Calculated properties

[rigid-ion Morse (force field)] O3 Sn1 Sr1 in R-3: bulk modulus = 111 GPa
[GGA-PBEsol] Sc6ZrTiO2 in Cm: bulk modulus = 92 GPa
[r²SCAN] La1 Pd5 in F-43m: bulk modulus = 134 GPa
[SevenNet-l3i5 (machine-learned potential)] B1 CdO: bulk modulus = 127 GPa; vs observed: bulk modulus = 150 GPa (powder, high-pressure X-ray diffraction)
[GGA-PBEsol] LaPd3Ni2 in P6/mmm: bulk modulus = 153 GPa
[GGA-PBEsol] Co1 Fe1 In1 Ti1 in F-43m, using the TiFeCoAl cell parameters: bulk modulus = 317 GPa
[GGA-PBEsol] Ru8Cu in I4/mmm: bulk modulus = 310 GPa
[PET-OMat-S (machine-learned potential)] Li3 O4 V1 in I-42m: bulk modulus = 65 GPa
[GGA-PBEsol] F3 Hg1 K1 in Pm-3m: bulk modulus = 58 GPa
[MACE-MPA-0 (machine-learned potential)] Ag2 P2 S7 in C2/m: bulk modulus = 29 GPa
[GGA-PBEsol] VRuFe2 in P4/mmm: bulk modulus = 247 GPa
[PET-OMat-S (machine-learned potential)] In7 Ni4 Rh2 Sn1 in Pm: bulk modulus = 88 GPa
[PET-OMAD-S (machine-learned potential)] Mo1 O12 Sc6 in R-3: bulk modulus = 169 GPa
[GGA-PBEsol] Cu2 Ge1 Sb2 Si1 Zr2 in P-4m2: bulk modulus = 115 GPa
[GGA-PBEsol] C1 Co3 Rh1 in Pm-3m: bulk modulus = 209 GPa
[GGA-PBEsol] cubic NaTaO3: bulk modulus = 208 GPa
[PET-OMat-S (machine-learned potential)] Ta2V2CrRh in Cm: bulk modulus = 208 GPa
[GGA-PBEsol] Cu1 Ga2 Ta1 in P4/mmm: bulk modulus = 162 GPa
[GGA-PBEsol] Mo6 Nb1 in Fmmm: bulk modulus = 265 GPa
[r²SCAN] Au1 Ba4 Pt1 in C2/m: bulk modulus = 14 GPa
[GGA-PBEsol] Al6 Cu3 Pt1 Ru2 in P4/mmm: bulk modulus = 167 GPa
[GGA-PBEsol] Lu1 Sn2 Zn1 in P4/nmm: bulk modulus = 72 GPa
[r²SCAN] Cs2 O6 Pt1 Te1 in P-3m1: bulk modulus = 37 GPa
[HSE] B2 F2 O3 Sn1 in P31m: bulk modulus = 63 GPa